Computed values

Formula, Symmetry, lab value, Method, Result
KGaSbH, P3m1, -, HSE, computed band gap 1.5 eV
copper(I) sulfide, "P43212, #96", volume 15.02 Å³/atom (diffraction), "PBEsol, at 300 K with vibrations", "finite-temperature volume V at 300 K (DFT-PBEsol, vibrations included) 14.35 Å3/atom"
BiThPo, "I4/mmm, #139", -, "phonons alone in PBEsol, at 300 K", 300 K mean free path of conduction electrons 8.1 nm
strontium yttrium niobate, "P21/c, #14", "band gap 3.9 eV (powder, diffuse reflectance)", HSE, computed band gap 4.9 eV